Crystal	Space group	Theory	Volume per atom [Å3/atom]	measured
AgMnSbO₄F₂	P2₁/c	r2SCAN+U+rVV10	12.1	-
Ru7Si8	P1	r2SCAN meta-GGA	13.4	-
HfRuTaO₇	Immm	r2SCAN+rVV10	12.8	-
Ga₅As₄P	R3m	r2SCAN+rVV10	22.0	-
Ta₂RhZn	P4/nmm	r2SCAN meta-GGA	15.8	-
Ti₇Ge	C2/m	r2SCAN meta-GGA	17.0	-
Co3MnSe4	I4/mmm	r2SCAN+rVV10	17.7	-
TiGaSn	P2	r2SCAN meta-GGA	22.2	-
CaTiRhAgBi₃	P4/nmm	r2SCAN meta-GGA	25.2	-
Ta2Nb4C5	C2/m	r2SCAN meta-GGA	12.2	-
Cu₃MnO₄	Cc	r2SCAN+U	10.3	-
Co2Sn2Ge	Fmmm	r2SCAN meta-GGA	16.1	-
Ge₂MoO₇	P2₁/c	r2SCAN+rVV10	10.1	-
Re(NH3)2O(OH)2·2H2O	C2	r2SCAN+rVV10	7.2	-
InHf₃N₅	P1̄	r2SCAN meta-GGA	13.1	-
BiIr₂O₇	Imma	r2SCAN+rVV10	13.1	-
Fe₂RuO₆	P4₂/mnm	r2SCAN+U	10.4	-
PbMn₂F₆	Pmn2₁	r2SCAN+U	15.6	-
Al2O3	Pna21	r2SCAN meta-GGA	9.0	volume = 9.03 Å³/atom (diffraction)
Co₃GaGe₃	P1̄	r2SCAN meta-GGA	13.6	-
LaVF7	P-1	r2SCAN+U+rVV10	14.5	-
Zr₂IrSn	P1̄	r2SCAN meta-GGA	20.6	-
AgAlSnS4	Imma	r2SCAN meta-GGA	20.6	-
Cu3O2F2	P21/c	r2SCAN+U+rVV10	10.2	-
Be4SnS4	P-3m1	r2SCAN+rVV10	18.7	-
CoRu	Pmma	r2SCAN meta-GGA	12.1	-
V₂WO₈	Cm	r2SCAN meta-GGA	13.0	-
CsBiO	P-3m1	optB86b-vdW	32.9	-
LaNiMn2N3	Cmcm	r2SCAN meta-GGA	12.0	-
In₂Si	P3̄m1	r2SCAN meta-GGA	25.0	-
CoPdZrO₆	Pc	r2SCAN+U	10.1	-
BiCu₄O₃	P1̄	r2SCAN+rVV10	13.7	-